[LDA] Co3NiCu3Zn (space group P-6m2): net moment = 0.63 μB/atom
[PBEsol+U] Rb2MnTe2 (space group Ibam), (001) in-plane biaxial strain of -1.5%: net moment = 1.00 μB/atom
[r2SCAN] Cs3KMn2F12 (space group P-4m2): net moment = 0.33 μB/atom
[r2SCAN+rVV10] AuCu2Co (space group F-43m): net moment = 0.51 μB/atom
[PBE] Nb2VRu5B2 (space group P4/mbm): net moment = 0.00 μB/atom
[PBE] La2FeAlO6 (space group P4/mmm), 12 GPa: net moment = 0.23 μB/atom
[PBE] RuCo5 (space group P-3m1), (0001) in-plane biaxial strain of -1.2%: net moment = 1.31 μB/atom
[RPBE] Fe2RuPd (space group Pmmm), lattice parameters set to Fe2CoPd values: net moment = 1.23 μB/atom
[WC] gaspéite (NiCO3): net moment = 0.00 μB/atom
[PBEsol] Fe2Pt3Pd3 (space group P4mm): net moment = 1.05 μB/atom
[PBEsol] MnFeAl2 (space group P4/mmm): net moment = 0.63 μB/atom; vs experimental value: MnFeAl2 (alloy, Pm-3m): saturation moment per atom 0.44 μB (2 K, SQUID)
[PBE] GdScTe2 (space group R-3m), under uniaxial strain of +1.6% in the [1-100] direction, other dimensions fixed: net moment = 1.68 μB/atom
[WC] MnFePdCo (space group P4mm): net moment = 2.11 μB/atom
[LDA] L12 Fe3Ga, ε_[001] = -1.5%, uniaxial: net moment = 1.66 μB/atom
[PBEsol] NiO (space group R-3m), (11-20) in-plane biaxial strain of +1.2%: net moment = 0.00 μB/atom
[PBEsol] MnNi2Si (space group Fm-3m): net moment = 0.93 μB/atom
[PBE+U] Na4Li2FeO4 (space group P42/nmc): net moment = 0.36 μB/atom
[r2SCAN] FeCoPtNi (space group Pmmm): net moment = 1.49 μB/atom; vs experimental value: Fe0.25Co0.25Ni0.25Pt0.25 (alloy, Fm-3m): saturation moment per atom 1.456 μB (50 K, isothermal magnetization curve)
[LDA (VWN)] WReS4 (space group P-6m2): net moment = 0.00 μB/atom
[r2SCAN] Cs3CrF6 (space group Fm-3m): net moment = 0.30 μB/atom
[r2SCAN] CoGe (space group Pm-3m), lattice parameters set to RuGe values: net moment = 0.50 μB/atom
[r2SCAN] L11 NiCu (space group R-3m) (remark: doubtful): net moment = 0.13 μB/atom
[PBE+U] AuV3O8 (space group P21/m): net moment = 0.00 μB/atom
[PBE] MnWSb2 (space group P-3m1), at 1.5 GPa: net moment = 0.44 μB/atom
[LDA] Pb2RuTaO6 (space group P4/mmm), ε_[001] = +2%, uniaxial: net moment = 0.08 μB/atom
[LDA] PdNi (space group R-3m): net moment = 0.53 μB/atom
[RPBE] HfVS4, sheet, +4% biaxial strain in its plane: net moment = 0.17 μB/atom
[PBE] Ta2V3Si (space group P63/mmc): net moment = 0.00 μB/atom
[HSEsol] MnS2 (space group Pnnm): net moment = 0.00 μB/atom
[PBEsol] Pt7Rh3 (space group P3m1) (remark: doubtful): net moment = 0.05 μB/atom
[PW91] KNaNiF4 (space group I4mm): net moment = 0.00 μB/atom
[PBEsol] Fe3CoPtNi (space group P4mm), -1% biaxial strain in the (001) plane: net moment = 1.76 μB/atom